Calculated properties

Task: estimate the BEEF-vdW result for the (001) surface of Pt2Pd5 (C2/m) (18.2 Å film).
Answer: work function 5.0 eV

Task: estimate the DFT-HSE06 result for a (010) slab of IrF<sub>4</sub> (iridium fluoride) (Fdd2, no. 43) (11.9 Å film).
Answer: IP 7.5 eV

Task: estimate the DFT-HSE06 result for Li<sub>2</sub>PtO<sub>3</sub> (lithium platinum oxide) (C2/m, no. 12).
Answer: calculated E<sub>g</sub> 3.7 eV
Experiment gives it a band gap of 2.3 eV (UV-visible reflectance).

Q: What does DFT-r2SCAN give for nickel incorporated on the zinc sublattice in Ti<sub>2</sub>RuZn intermetallic (P4/mmm, no. 123) (1 in 8)?
A: The substitutional energy is 0.0 eV.

Task: estimate the r2SCAN+rVV10 result for a neutral Ba interstitial in BaOsCoO6 (P312) (27-atom cell, from the pure elements).
Answer: defect formation energy -2.6 eV

Task: estimate the r2SCAN+rVV10 result for a (001) slab of Ta<sub>2</sub>Nb<sub>2</sub>Mn intermetallic (I4/mmm, no. 139) (8.1 Å film).
Answer: γ<sub>surf</sub> 3.1 J m-2

Task: estimate the PET-OMat-S (machine-learned potential) result for Co<sub>3</sub>Pd<sub>3</sub>Ni intermetallic (R3m, no. 160).
Answer: isotropic shear modulus μ (Hill approximation) 73.01 GPa, VRH Young's modulus 193.4 GPa, elastic modulus C<sub>11</sub> 306.8 GPa, elastic modulus C<sub>12</sub> 136.6 GPa, elastic modulus C<sub>13</sub> 112.6 GPa and elastic modulus C<sub>33</sub> 315.1 GPa

Task: estimate the HSE03 result for a neutral missing oxygen atom in La<sub>4</sub>Cu<sub>2</sub>O (lanthanum copper oxide) (I4/mmm, no. 139) (35-atom cell).
Answer: electronic density of states near the Fermi level (within about 0.4 eV) 0.774 states/eV per atom

Q: What does r2SCAN+SOC give for La<sub>2</sub>AgF<sub>8</sub> (lanthanum silver fluoride) (C2/m, no. 12)?
A: The electronic density of states near the Fermi level (within about 0.4 eV) is 0.248 states/eV per atom.

Q: What does PET-MAD-S 1.6 (machine-learned potential) give for Sc<sub>6</sub>S<sub>2</sub>Se (C2/m, no. 12)?
A: The incompressibility is 77 GPa.

Task: estimate the DFT-HSE06 result for ordered Cd<sub>0.5</sub>Zn<sub>0.5</sub>S (100) (P-4m2, no. 115) (13.8 Å film).
Answer: average distance from each atom to its closest neighbor 2.397 Å, slab thickness between the outermost nuclei 12.48 Å and minimum interatomic distance 2.287 Å

Task: estimate the rev-vdW-DF2 result for gallium incorporated on the aluminum sublattice (next to 1 As and 3 Sb) in ordered In<sub>0.25</sub>Al<sub>0.75</sub>As<sub>0.25</sub>Sb<sub>0.75</sub> (Amm2, no. 38) (1 in 12) (remark: doubtful: it includes the strain energy of another functional's geometry).
Answer: substitutional energy 0.3 eV